Calculated properties

With HSE06@PBE, we obtain for rutile GeO₂ (+2.25% shear strain between [110] and [001]) a calculated minimum direct energy gap of 3.428 eV. As measured, unstrained GeO2 (rutile, P42/mnm) has a band gap of 4.68 eV. With HSE06, we obtain for rhombohedral Pb₂SSe in R3̄m (+4.5% biaxial strain in the (0001) plane) a calculated minimum direct energy gap of 0.758 eV. As measured, unstrained PbS0.5Se0.5 (alloy, Fm-3m) has a band gap of 0.33 eV (300 K). Calculations on beta-PtO₂ with GW (G0W0@PBEsol) yield a calculated VBM–CBM gap of 1.1 eV. When PtO2 (P-3m1) is measured, the band gap is 1.8 eV (nanostructure, quoted from Jin et al.). With PBE, we obtain for Nb4FeSi in P4/mcc a lattice constant a of 6.194 angstrom and a c lattice constant of 5.098 angstrom. Calculations on trigonal SnReS₃Se in P3m1 (+1.5% biaxial strain in the (0001) plane) with PBE+D3(BJ) yield a perpendicular strain ε_⊥ along the (0001) normal of -1.000 %. With r2SCAN, we obtain for epsilon-LiV₂O₅ a formation energy from the elements of -2.6 eV per atom. Calculations on rhombohedral BiRuFe₂O₆ in R3 (at 2.5 GPa) with PBEsol (remark: not the ground state) yield a net magnetization of 0.7 Bohr magnetons per atom. With r2SCAN+SOC, we obtain for Nb in Im-3m (-0.75% biaxial strain in the (001) plane) an atomic volume of 18 A^3/atom. When unstrained Nb (Im-3m) is measured, the volume is 18.56 Å³/atom (diffraction). With r2SCAN+rVV10, we obtain for orthorhombic TaNb₂P₃ in Amm2 (remark: doubtful: it includes the strain energy of another functional's geometry) a formation energy from the elements of -1.1 eV per atom. Calculations on trigonal YAl₅N₆ in P3m1 (+4.5% biaxial strain in the (11-20) plane) with LDA yield an average electron effective mass of 0.32 mₑ. Calculations on trigonal Al₂NP in P3m1 (+1.2% uniaxial strain along [1-100]) with PBE (remark: doubtful: the k-mesh, or the interpolation on it, may be too coarse; without LO-TO splitting) yield a highest optical phonon frequency at Γ of 631 cm-1. With rSCAN, we obtain for a sheet of SbRhS4 a conduction band minimum below the vacuum level of 5.7 eV. Calculations on HgInO2 in P4mm with PBE+D3 yield a calculated VBM–CBM gap of 0.0 eV. With PET-OMat-S (machine-learned potential), we obtain for monoclinic Pt₃Pd₅Si₈ in Cm (remark: without LO-TO splitting) a highest optical phonon frequency at Γ of 385 cm-1. Calculations on an isolated sheet of BiBr₃ with HSE06@PBE yield a calculated VBM–CBM gap of 3.8 eV. Calculations on orthorhombic Ni₂GaBi in Pmn2₁ (-0.75% uniaxial strain along [001]) with PBE yield a density of states N(E) averaged over approximately E_F ± 0.2 eV of 0.609 states/eV per atom, a strain energy of 0.197 meV atom⁻¹ and a uniaxial stress (+ tensile, − compressive) of -0.626 GPa. Calculations on monoclinic K₂Na₂V₂O₅ in P2₁/c with PBE+U yield a largest local magnetic moment (spin contribution) of 1.850 μB. With PBEsol, we obtain for tetragonal LaCuOS in P4/nmm (+2% biaxial strain in the (001) plane) a static ε_r of 24. Calculations on monoclinic Cd₄S₃Te in Cm with AM05 (remark: doubtful: it includes the strain energy of another functional's geometry) yield a formation energy from the elements of -0.5 eV per atom. With r2SCAN, we obtain for hexagonal Ta₂NbC₃ in P6̄m2 a theoretical density of 10.35 g/cc. With MACE-MPA-0+D3(BJ) (machine-learned potential), we obtain for rhombohedral PbHg₂I₆ in R3m an atomic volume of 37 A^3/atom. Calculations on hexagonal HgS in P6₃mc with mBJ yield a direction-averaged hole mass m_h (harmonic mean) of 0.229 mₑ. With PBEsol, we obtain for RhCo in R-3m (at 4 GPa) a density of states N(E) averaged over approximately E_F ± 0.2 eV of 1.524 states/eV per atom, a Fermi-surface average of v_F of 3.589 10⁵ m/s, a degree of spin polarisation around E_F of -13.82 % and a largest local magnetic moment (spin contribution) of 1.715 μB. With r2SCAN, we obtain for monoclinic YSc₂Al₃N₆ in C2/m (+2% biaxial strain in the (001) plane) an average electron effective mass of 0.40 mₑ. With RPBE+D3, we obtain for simple cubic As (remark: doubtful) a density of states N(E) averaged over approximately E_F ± 0.2 eV of 0.411 states/eV per atom. Calculations on trigonal MoSeTe in P3̄m1 (+3% biaxial strain in the (0001) plane) with LDA yield a minimum optical phonon frequency ω_min at the Γ point (imaginary modes negative) of 27.93 cm-1. With r2SCAN, we obtain for triclinic Cs₃MnF₆ in P1̄ a largest local magnetic moment (spin contribution) of 3.750 μB. With GFN1-xTB (tight binding), we obtain for cubic B₄SbP₃ in P4̄3m (+2% biaxial strain in the (110) plane) a direction-averaged hole mass m_h (harmonic mean) of 0.200 mₑ, a strain energy of 10.95 meV atom⁻¹ and a mean in-plane stress (negative in compression) of 6.520 GPa. With MACE-MPA-0 (machine-learned potential), we obtain for hexagonal InCuGa₂O₄ in P6̄m2 an incompressibility of 126 GPa. With AM05, we obtain for SiGe in P1 an atomic volume of 19 A^3/atom. With PBEsol, we obtain for YInN2 in C2/m (C2/m order) an average electron effective mass of 0.10 mₑ. With r2SCAN, we obtain for monoclinic Pt₃PdGe₂Si₂ in Pm (at 4 GPa) a lattice constant a of 5.635 angstrom, a lattice parameter b of 3.598 angstrom, a c lattice constant of 6.065 angstrom, a theoretical density of 12.06 g/cc, a mean nearest-neighbor separation of 2.437 angstrom and a minimum distance from Si to its nearest neighbors of 2.392 angstrom.